- MgGa2SiAs4 in #121: an optimally tuned hybrid with spin-orbit coupling theoretical VBM–CBM gap 1.63 eV
- MgHf3N4 in Cmmm: r2SCAN meta-GGA shear elastic modulus 178 GPa, modulus of elasticity in tension 430 GPa
- Sc2ZnN in Cmcm, interstitial H: r2SCAN meta-GGA binding energy of a single interstitial H atom 0.79 eV, volume change on inserting one H atom 1.7 Å³, change in the cell's net magnetic moment due to a single hydrogen interstitial 0.00 Bohr magnetons
- Ti5ON4(105) surface in #71: r2SCAN meta-GGA surface energy γ 1.38 J/m^2
- Gd3YO6 in #148: HSE06 hybrid DFT largest atom-resolved magnetic moment 6.86 Bohr magnetons, net magnetization 0.00 T, E(lowest non-FM order) − E(FM) -2 meV per magnetic atom
- barite-type barium manganate: r2SCAN+rVV10 average volume per atom 14.8 Å³ per atom; vs measured: volume = 15.10 Å³/atom (diffraction)
- La3Pd6Al2 in #229: r2SCAN meta-GGA magnetic moment 0.12 μB/atom
- Sc2BiO(001) surface in #129: r2SCAN+rVV10 surface energy γ 0.72 J/m^2